Simulation summary

- ScLuO2I2 in P4mm, using the LuScO2Br2 cell parameters: PBE+D3(BJ) static permittivity 14
- C15 Laves phase BaPd2 in Fd-3m: PBEsol (remark: without LO-TO splitting) top optical phonon 190 cm-1
- Be2KBO3F2 in R-3c: PBEsol static permittivity 6
- TiLu2MgO6 in P4/mmm: SevenNet-l3i5 (machine-learned potential) (remark: without LO-TO splitting) top optical phonon 849 cm-1
- ZrCaP2 in R-3m: MACE-MPA-0 (machine-learned potential) (remark: without LO-TO splitting) top optical phonon 313 cm-1
- ZrHfSi2O8 in C222, uniaxial strain ε = +0.5% along [100]: PET-OMAD-S (machine-learned potential) volume 11 Å³/atom
- TiHfN in Cmmm, uniaxial strain ε = -0.5% along [100]: r²SCAN density of states within about 0.2 eV of the Fermi level 0.425 states/eV per atom, energy relative to the unstrained cell 0.377 meV/atom, uniaxial stress, positive in tension -1.704 GPa
- Al3Sc2YN6 in C2/m, under biaxial strain of -1% in the (001) plane: PBEsol lowest optical phonon at the zone centre (negative if imaginary) -84.25 cm⁻¹, mean electronic relative permittivity 8.078, long-wavelength refractive index (mean over directions) 2.842
- fcc Ir: CHGNet 0.3.0 (machine-learned potential) shear modulus (Hill average) 76.32 GPa, Young's modulus (Hill average) 213.5 GPa, elastic constant C11 432.4 GPa, elastic constant C12 309.7 GPa, elastic constant C44 88.31 GPa, Poisson's ratio (Hill average) 0.399; vs experimental value: shear modulus 214 GPa, Young's modulus 517 GPa (polycrystal, annealed), C11 580 GPa (single crystal, 300 K), C12 242 GPa (fcc, 298 K), C44 256 GPa (fcc, 298 K), Poisson's ratio 0.26 (fcc, 293 K)
- Ba2RbCsCl6 in P4/mmm: PBEsol (remark: doubtful) hole mass (harmonic mean over directions) 2.792 m_e
- YScSi2O7 in C2: PBEsol mean electron mass 1.94 m_e
- BaCaSn2O6 in P4/mmm: LDA mean electron mass 0.20 m_e
- Ca3AsSb in Pmm2, under biaxial strain of +1% in the (001) plane: LAK volume 38 Å³/atom
- beta-Li3N in P63/mmc, +2.25% (10-10) biaxial strain, out-of-plane dimension fixed: LDA energy relative to the unstrained cell 3.909 meV/atom, mean in-plane stress, positive in tension 3.945 GPa
- B2 AlNi: PBE volume 12 Å³/atom; vs experimental value: volume 11.96 Å³/atom (diffraction)
- Nb6CoCu in Pm-3: MACE-MPA-0 (machine-learned potential) volume 17 Å³/atom
- MoTi3Si3Ge in Pmm2: LDA (remark: doubtful: it includes the strain energy of another functional's geometry) energy of formation -0.5 eV/atom
- AlB2P2As in Imm2: revPBE calculated band gap 0.3 eV
- MnNa2P2O8 in P4bm: PBE+U lattice constant a 8.258 Å, lattice constant c 5.024 Å
- AuScNAs in R3m, at 3 GPa: PBEsol lattice constant a 3.567 Å, lattice constant c 19.59 Å, density 7.632 g/cm³, mean distance to the nearest neighbour 2.142 Å, mean distance from the Sc site to its first shell of neighbours 1.965 Å
- Au2Cu2InBi in I4mm: MACE-MPA-0 (machine-learned potential) bulk modulus 75 GPa
- Y2Co7B3 in P6/mmm: PBE volume 12 Å³/atom
- InGa2P3 in Imm2: GW (G₀W₀@PBEsol) calculated smallest direct gap 1.711 eV
- ScSbTe3 in C2/m: PBE+D3(BJ) density 6.341 g/cm³, mean distance to the nearest neighbour 2.937 Å, lattice constant a 14.07 Å, lattice constant b 4.034 Å, lattice constant c 10.18 Å, β of the conventional cell 94.84 °
- ordered Ge0.25Si0.75C in P3m1, under biaxial strain of +1.5% in the (0001) plane: PBEsol static permittivity 11
- ordered Zr0.5Hf0.5O2 in P21212: MS2 (remark: doubtful) hole mass (harmonic mean over directions) 2.648 m_e
- trigonal Te in P3121, uniaxial strain ε = +2.4% along [1-100]: PBE lowest optical phonon at the zone centre (negative if imaginary) 79.77 cm⁻¹
- ordered Si1.5Ge0.5C in P3m1, at 4 GPa: r²SCAN calculated band gap 0.0 eV
- MnZrSi in Pnma, spins antiparallel between neighbouring (010) planes: PBE (remark: doubtful: it includes the strain energy of another functional's geometry) energy relative to the ferromagnetic start -17.22 meV per Mn atom
- wurtzite MgO in P63mc, +2% biaxial strain in the (11-20) plane: rigid-ion Morse (force field) energy relative to the unstrained cell 3.570 meV/atom, mean in-plane stress, positive in tension 2.528 GPa
- γ-CuI in F-43m: r²SCAN volume 27 Å³/atom; vs experimental value: volume 29.08 Å³/atom (diffraction)
- Hg3Cd5S7Se in R3m: PBE+D3 volume 26 Å³/atom